AgBF4 (space group Cmcm) / AM05 / mean atomic volume 13.8 Å³/atom; vs measured: AgBF4 (Pnma): volume 12.09 Å³/atom (diffraction)